{"compound": "BaMg2P2", "space_group": "Pnma", "method": "DD-r2SCANH with spin-orbit coupling", "theoretical electronic band gap [eV]": 2.2}
{"compound": "VReRuP", "space_group": "No. 82", "method": "r2SCAN meta-GGA", "shear modulus μ [GPa]": 77, "Young's modulus [GPa]": 212}
{"compound": "Li3Ga2H8(BH4)", "space_group": "P2/c", "method": "r2SCAN meta-GGA", "magnetic moment [μ_B/atom]": 0.0}
{"compound": "Tl₃CuTe₂", "space_group": "No. 31", "method": "r2SCAN+rVV10", "formation enthalpy [eV per atom]": -0.2}
{"compound": "Cs₂AgBiI₆", "space_group": "No. 164", "method": "r2SCAN with spin-orbit coupling", "spin splitting at the top of the valence band with the r2SCAN meta-GGA [meV]": 0.000, "r2SCAN Rashba coefficient αR at the valence band maximum [eV Å]": 0.00, "conduction-band-edge spin splitting calculated with r²SCAN [meV]": 0.000, "αR (CBM, r2SCAN) [eV Å]": 0.00, "valley splitting energy at the top of the valence band with the r2SCAN meta-GGA [meV]": 0.000}
{"compound": "KGdGeTe₄", "space_group": "No. 4", "method": "r2SCAN meta-GGA", "theoretical electronic band gap [eV]": 1.0}
{"compound": "SrMo2O7", "space_group": "C2", "method": "r2SCAN meta-GGA", "formation enthalpy [eV per atom]": -2.4}
{"compound": "Li₅CoN₂", "space_group": "No. 47", "method": "r2SCAN meta-GGA", "magnetic moment [μ_B/atom]": 0.0}
{"compound": "K₃SbSe₄", "space_group": "No. 161", "method": "r2SCAN+rVV10", "magnetic moment [μ_B/atom]": 0.0}
{"compound": "antiperovskite La₃AlN", "space_group": "No. 221", "method": "r2SCAN+rVV10", "cell volume per atom [Å^3/atom]": 26}
{"compound": "KBe4SbO7", "space_group": "F-43m", "method": "r2SCAN meta-GGA", "ρ [g/cm^3]": 4.41, "energy relative to competing phases [meV per atom]": -21, "cohesive energy [eV per atom]": 5.50}
{"compound": "cubic K₂GeF₆", "method": "HSE06 hybrid DFT", "cell volume per atom [Å^3/atom]": 16, "experiment": "K2GeF6 (P-3m1): volume = 14.13 Å³/atom (diffraction)"}
{"compound": "B2 AuZn", "space_group": "Pm-3m", "system": "(111) surface", "method": "r2SCAN meta-GGA", "surface energy σ [J m-2]": 1.0}
{"compound": "KEuMn2O6", "space_group": "P4/mmm", "method": "r2SCAN meta-GGA", "formation enthalpy [eV per atom]": -2.3}
{"compound": "V₃IrN", "space_group": "No. 167", "method": "r2SCAN meta-GGA", "formation enthalpy [eV per atom]": -0.8}
{"compound": "Mg₂BN₂Cl", "space_group": "No. 15", "method": "r2SCAN meta-GGA", "theoretical electronic band gap [eV]": 4.0}
{"compound": "Be₃SiB₂", "space_group": "No. 122", "method": "DFT (PBE)", "shear modulus μ [GPa]": 181, "Young's modulus [GPa]": 395}
{"compound": "LiBeN", "space_group": "No. 31", "method": "HSE06 hybrid DFT", "theoretical electronic band gap [eV]": 4.2}
{"compound": "K₃CoF₆", "space_group": "No. 87", "method": "r2SCAN+U", "theoretical direct gap Eg^dir [eV]": 2.65}
{"compound": "RbMgMnSb₂", "space_group": "No. 119", "method": "r2SCAN meta-GGA", "highest magnetic moment on any atom [μ_B]": 4.22, "magnetic polarization J [T]": 0.30, "magnitude of the spin polarization at the Fermi level [%]": 100, "magnetic energy difference ΔE = E_other − EFM (lowest-energy other order) [meV per magnetic atom]": 46}
{"compound": "LuAuGe", "space_group": "No. 62", "method": "r2SCAN meta-GGA", "formation enthalpy [eV per atom]": -0.8}
{"compound": "CaSc₂O₄", "space_group": "No. 227", "method": "r2SCAN+U", "cell volume per atom [Å^3/atom]": 13, "experiment": "CaSc2O4 (Pnma): volume = 12.20 Å³/atom (diffraction)"}
{"compound": "Mg₂Hf₃Ta₂O₁₃", "space_group": "No. 2", "system": "NSP calculation", "method": "HSE06 hybrid DFT", "theoretical direct gap Eg^dir [eV]": 4.70, "ρ [g/cm^3]": 6.93}
{"compound": "RbVWCl₆", "space_group": "No. 156", "method": "r2SCAN+U", "ρ [g/cm^3]": 3.28, "energy relative to competing phases [meV per atom]": 15}